{"formula": "InGaSe2", "case": "two-dimensional (2D) nanosheet, uniaxial ε = +3.2% along the shortest lattice translation", "xc": "GGA-PBE", "average nearest-neighbor distance [Å]": 2.588, "thickness excluding van der Waals radii [Å]": 5.080, "min. Se–1NN distance [Å]": 2.533, "maximum distance from Se to its first-shell neighbors [Å]": 2.658, "transverse in-plane strain ε_trans [%]": -0.828}
{"formula": "cubic rubidium hexaiodotellurate", "xc": "MS2", "calculated direct gap E_g,dir [eV]": 1.751}
{"formula": "CdMg4O5", "sg": "I-4m2", "case": "+1.6% biaxial strain in (001), no Poisson relaxation", "xc": "B3LYP", "calculated direct gap E_g,dir [eV]": 3.675}
{"formula": "EuMg2Bi2", "sg": "P-3m1", "case": "(0001)-plane biaxial strain: +2.4%", "xc": "r²SCAN", "D(E) averaged from about 0.2 eV below to about 0.2 eV above E_F [states/eV per atom]": 0.552, "spin polarization near the Fermi level [%]": 99.40, "max. atomic spin moment m_s [Bohr magnetons]": 6.594}
{"formula": "lithium bismuthide (Li3Bi)", "sg": "P6_3/mmc", "xc": "DFT-LDA", "C33 [GPa]": 73.71, "C44 [GPa]": 15.28, "ν_VRH": 0.179, "longitudinal sound speed in the polycrystalline material [km s⁻¹]": 3.545, "aggregate shear-wave velocity V_S [km s⁻¹]": 2.217, "elastic-constant Debye temperature T_D [K]": 269.0}
{"formula": "magnesium nitride chloride (Mg2NCl)", "sg": "R-3m", "xc": "DFT-LDA", "mean atomic volume [A^3/atom]": 13.7}
{"formula": "Ir4GeSi3", "sg": "Pm", "xc": "GGA-PBEsol", "D(E) averaged from about 0.2 eV below to about 0.2 eV above E_F [states/eV per atom]": 0.453}
{"formula": "HfZrTi2Si4", "sg": "Pm", "xc": "SevenNet-l3i5 (machine-learned potential)", "E_f [eV/atom]": -0.82}
{"formula": "W3MoS8", "case": "sheet, +2% uniaxial strain in its plane, at right angles to a shortest lattice vector", "xc": "GGA-PBE", "calculated direct gap E_g,dir [eV]": 1.814}
{"formula": "CrTi3HfN5", "sg": "I4mm", "xc": "GGA-PBEsol", "net magnetic moment μ [Bohr magnetons per atom]": 0.23}
{"formula": "Sr2TaSnO6", "sg": "Fm-3m", "xc": "r²SCAN", "mean atomic volume [A^3/atom]": 14.3}
{"formula": "B2 RuTi", "xc": "DFT-LDA", "D(E) averaged from about 0.2 eV below to about 0.2 eV above E_F [states/eV per atom]": 0.277, "average electron speed at the Fermi level [10⁵ m/s]": 6.859}
{"formula": "YNi3GaBi", "sg": "P-6m2", "xc": "GGA-PBEsol", "E_f [eV/atom]": -0.29}
{"formula": "Ti3Ni2Al4", "sg": "C222", "xc": "GGA-PBEsol", "mean atomic volume [A^3/atom]": 14.7}
{"formula": "lanthanum scandate (LaScO3)", "sg": "P3m1", "xc": "HSE", "calculated direct gap E_g,dir [eV]": 5.352, "experiment": "LaScO3 (Pnma): band gap 6.0 eV (onset of optical conductivity)"}
{"formula": "wurtzite gallium nitride", "sg": "P6_3mc", "case": "at p = 3 GPa", "xc": "DFT-LDA", "mean atomic volume [A^3/atom]": 11.1, "experiment": "GaN (P63mc) at ambient pressure: volume 11.52 Å³/atom (diffraction)"}
{"formula": "In2GaAl3P6", "sg": "Cm", "xc": "MACE-MPA-0 (machine-learned potential)", "remark": "without LO-TO splitting", "highest-frequency Γ mode without LO–TO splitting [cm⁻¹]": 420}
{"formula": "cadmium bromide (CdBr2)", "case": "two-dimensional (2D) nanosheet", "xc": "GGA-PBEsol", "EA [eV]": 3.85}
{"formula": "SnGe3", "sg": "P3m1", "case": "[1-100]–[11-20] shear strain: +1.5%", "xc": "GGA-PBEsol", "energy relative to the unstrained structure [meV per atom]": 0.612, "shear component of the stress tensor [GPa]": 0.439}
{"formula": "ScGaO3", "sg": "R3c", "case": "on the lattice of ScAlO3", "xc": "GGA-PBE", "directional harmonic mean hole mass ⟨1/m_h*⟩⁻¹ [m₀]": 1.998}
{"formula": "Pd8GeSi7", "sg": "Cm", "case": "in the Ni8GeSi7 lattice", "xc": "r²SCAN", "D(E) averaged from about 0.4 eV below to about 0.4 eV above E_F [states/eV per atom]": 0.196}
{"formula": "TiSiCSn", "sg": "Pmm2", "xc": "GGA-PBEsol", "D(E) averaged from about 0.2 eV below to about 0.2 eV above E_F [states/eV per atom]": 0.693, "average electron speed at the Fermi level [10⁵ m/s]": 2.653, "spin polarization near the Fermi level [%]": 3.32, "max. atomic spin moment m_s [Bohr magnetons]": 0.562}
{"formula": "Sc3InN4", "sg": "C2/m", "case": "C2/m ordering, 46% unlike pairs", "xc": "GGA-PBE", "E_f [eV/atom]": -1.34}
{"formula": "defect chalcopyrite CdAl2Te4", "sg": "I-4", "xc": "HSE", "calculated direct gap E_g,dir [eV]": 2.682}
{"formula": "CaSbI", "sg": "Fmmm", "xc": "r²SCAN", "calculated band gap E_g [eV]": 0.00}
{"formula": "GeSSe", "case": "two-dimensional (2D) nanosheet, under an in-plane biaxial strain of -1%", "xc": "HSE06+D3(BJ)", "calculated direct gap E_g,dir [eV]": 1.386}
{"formula": "HfVSe2Te2", "case": "two-dimensional (2D) nanosheet", "xc": "GGA-PBE", "unit-cell parameter a [Å]": 3.697, "b [Å]": 6.381, "average nearest-neighbor distance [Å]": 2.639, "thickness excluding van der Waals radii [Å]": 3.418, "min. Hf–1NN distance [Å]": 2.615, "maximum distance from Hf to its first-shell neighbors [Å]": 2.910}
{"formula": "Hf2SSe2Te", "case": "two-dimensional (2D) nanosheet, under an in-plane biaxial strain of +0.8%", "xc": "MACE-MPA-0 (machine-learned potential)", "energy relative to the unstrained structure [meV per atom]": 1.137, "average in-plane stress (tensile positive) [N/m]": 0.533}
{"formula": "Cs2AlGaS4", "sg": "C2", "case": "+2.4% biaxial strain in (001), no Poisson relaxation", "xc": "GGA-PBEsol", "energy relative to the unstrained structure [meV per atom]": 2.353, "⟨σ_∥⟩ (tension positive) [GPa]": 0.666}
{"formula": "AlBN2", "sg": "R3m", "case": "+1% uniaxial deformation along [0001]", "xc": "DFT-LDA", "mean atomic volume [A^3/atom]": 8.0}
{"formula": "FeNiSSe", "sg": "Pmm2", "xc": "rev-vdW-DF2", "D(E) averaged from about 0.4 eV below to about 0.4 eV above E_F [states/eV per atom]": 0.739, "max. atomic spin moment m_s [Bohr magnetons]": 1.931}
{"formula": "Ni3Zn2Al", "sg": "P4/mmm", "case": "-1.2% uniaxial deformation along [110]", "xc": "GGA-PBE", "mean atomic volume [A^3/atom]": 12.1}